First-principles data

Within SevenNet-0 (machine-learned potential), Al<sub>4</sub>MgCdO<sub>8</sub> [F-43m] is found to have a volume of 10.3 Å³/atom.

An atomically thin sheet of beta-GaS [P6<sub>3</sub>/mmc] (2 monolayers) was studied in DFT (LDA), where its calculated band gap equals 1.96 eV. Measurements on GaS (beta-GaS, hexagonal layered, P63/mmc) find a band gap of 2.44 eV (few layers, 10.3 nm, spectroscopic imaging ellipsometry).

A (010)-oriented surface of Pd<sub>4</sub>LaSrAs<sub>4</sub> [C2/m] (6.5 Å thick film) was studied in DFT-PBEsol, where its surface energy equals 1.07 J/m2.

A (110)-oriented surface of AlAgLi<sub>2</sub> [F-43m] (8.8 Å thick film) was studied in DFT-PBEsol, where its surface energy equals 0.98 J/m2.

Within MACE-MPA-0 (machine-learned potential), the KLuF4 (11-20) surface [R-3m] (3.9 Å thick film) is found to have a surface energy of 0.30 J/m2.

Within DFT-PBE, Cs<sub>4</sub>PF [Pmn2<sub>1</sub>] (remark: doubtful: it includes the strain energy of another functional's geometry) is found to have a formation energy of -0.94 eV/atom.

Substitutional Ti on the Sb site (Ti<sub>Sb</sub>) (site 2 of 3) in a sheet of BiSb<sub>3</sub>Se<sub>2</sub>Te<sub>4</sub> (1 out of 6) was studied in DFT (LDA) (remark: doubtful), where its work function equals 4.38 eV.

Within DFT-PBEsol, CuIr3 [Pm-3m] is found to have a density of 19.54 g/cm³, a mean distance to the nearest neighbour of 2.679 Å, a lattice constant a of 3.789 Å, a mean distance from Ir to its 12 nearest neighbours of 2.679 Å and a mean distance from Cu to its 12 nearest neighbours of 2.679 Å.

The (11-20) surface of NiTeSe [P3m1] (5.5 Å film) was studied in r²SCAN+rVV10 (remark: doubtful: it includes the strain energy of another functional's geometry), where its surface energy equals 0.86 J/m2.

Within DFT-PBE, a (111)-oriented surface of alpha-Fe (4.1 Å thick film) (remark: doubtful) is found to have a density of states within about 0.2 eV of the Fermi level of 1.051 states/eV per atom.

Within DFT (LDA), substitutional I on the Se site (I<sub>Se</sub>) (site 2 of 2) in PdPtSe<sub>4</sub> [P2<sub>1</sub>/c] (1 out of 16) (remark: doubtful: it includes the strain energy of another functional's geometry) is found to have a substitution energy of 0.57 eV.

Within MACE-MPA-0+D3(BJ) (machine-learned potential), cubic SnBaO<sub>3</sub> [Pm-3m] is found to have a volume of 14.4 Å³/atom. Experiment gives it a volume of 13.87 Å³/atom (diffraction).

Within PBE+D3(BJ), Br substituting for Se (next to 3 Mo) in Mo3WS4Se4 [R3m] (1 in 8) (remark: doubtful) is found to have a substitution energy of 1.06 eV.

Within HSE06@PBE, the (001) surface of rutile HfO2 [P42/mnm] (9.6 Å film) is found to have a calculated smallest direct gap of 5.558 eV. When bulk HfO2 (phase not stated) is measured, the smallest direct gap is 5.9 eV.

A neutral vacant Si site (Vac<sub>Si</sub>) in ordered Sn<sub>0.5</sub>Si<sub>0.5</sub>O<sub>2</sub> [Cmmm] (24-atom simulation cell, +1.5% equibiaxial strain parallel to (001), a {001} plane of the underlying tetragonal lattice) was studied in DFT-PBEsol (remark: doubtful), where its net spin moment of the cell equals 3.97 μB.

Within GLLB-SC, an atomically thin sheet of TiPbCl<sub>3</sub>I<sub>3</sub> [P3] (1 monolayer) is found to have a calculated smallest direct gap of 2.180 eV.

The (110) surface of CoNiAl2 [P4/mmm] (6.1 Å film) was studied in WC, where its density of states within about 0.2 eV of the Fermi level equals 0.643 states/eV per atom and its largest spin moment on one atom equals 0.002 μB.

Within SevenNet-l3i5 (machine-learned potential), a neutral vacant Sb site (Vac<sub>Sb</sub>) (6-fold site) in a sheet of Sb<sub>2</sub>STe<sub>2</sub> (35-atom supercell, referenced to the pure elements) is found to have a formation energy of 0.60 eV.

Zn<sub>4</sub>Hg<sub>2</sub>Cd<sub>2</sub>P<sub>4</sub>BrCl<sub>3</sub> [Fmm2] was studied in DFT (LDA) (remark: doubtful: it includes the strain energy of another functional's geometry), where its energy of mixing from CdHgZn2P2Br2 and CdHgZn2P2Cl2 in the Pmm2 structure equals -0.228 meV/atom.

Within DFT-PBEsol, the (010) surface of VCoSi [Pnma] (7.0 Å film) is found to have a density of states within about 0.2 eV of the Fermi level of 1.258 states/eV per atom.

A (11-20)-oriented surface of CoPdO<sub>2</sub> delafossite (8.6 Å thick film) was studied in DFT-PBE, where its surface energy equals 1.41 J/m2.

Within DFT (LDA), B<sub>2</sub>SbAs [P-4m2] is found to have a shear modulus (Hill average) of 109.5 GPa, a Young's modulus (Hill average) of 253.4 GPa, a Poisson's ratio (Hill average) of 0.157, a longitudinal speed of sound in a polycrystal of 6.739 km/s, a transverse speed of sound in a polycrystal of 4.299 km/s and an elastic Debye temperature of 566.7 K.

Within r²SCAN+rVV10, a (11-20)-oriented surface of SnPbSSe [R3m] (6.4 Å thick film) is found to have an electron affinity of 3.93 eV.

Within PBE+D3, Sb substituting for Sn in epsilon-Ag3Sn [Pmmn] (25% Sb) is found to have a density of states within about 0.4 eV of the Fermi level of 0.251 states/eV per atom.

La<sub>2</sub>B<sub>3</sub>C [Amm2] was studied in r²SCAN+SOC (remark: doubtful: it includes the strain energy of another functional's geometry), where its formation energy equals 0.17 eV/atom.

Within DFT (LDA), ZnRu<sub>2</sub>Ge [P4/mmm] is found to have a density of states within about 0.4 eV of the Fermi level of 0.866 states/eV per atom.

Within DFT-PBEsol, a neutral Zr self-interstitial (Zr<sub>i</sub>) in ordered Hf<sub>0.25</sub>Zr<sub>0.75</sub>O<sub>2</sub> [Amm2] (24-atom supercell, referenced to the pure elements) (remark: doubtful: it includes the strain energy of another functional's geometry) is found to have a formation energy of 2.30 eV.

Within SevenNet-0 (machine-learned potential), Y<sub>2</sub>LuLaO<sub>6</sub> [P3m1] is found to have a shear modulus (Hill average) of 27.28 GPa, a Young's modulus (Hill average) of 76.59 GPa, an elastic constant C11 of 207.9 GPa, an elastic constant C12 of 140.7 GPa, an elastic constant C13 of 94.60 GPa and an elastic constant C33 of 152.8 GPa.

A sheet of Ge3SSeTe [#156] (1L) was studied in DFT (LDA) (remark: doubtful: the gap is so narrow that the bands may be crossed or inverted), where its calculated band gap equals 0.06 eV.

A neutral In vacancy in InGa2N3 [P63mc] (36-atom cell, from the pure elements) was studied in DFT-PBE, where its formation energy equals 5.42 eV.

Substitutional As on the O site (As<sub>O</sub>) (site 3 of 3) in ordered Sn<sub>0.75</sub>Ge<sub>0.25</sub>O<sub>2</sub> [Immm] (1 out of 16) was studied in AM05 (remark: doubtful), where its net spin moment of the cell equals 0.380 μB and its largest spin moment on one atom equals 0.051 μB.

Within MACE-MPA-0 (machine-learned potential), SiGe<sub>2</sub> [C222<sub>1</sub>] is found to have an energy of mixing from Ge and Si in the P43212 structure of 37.49 meV/atom.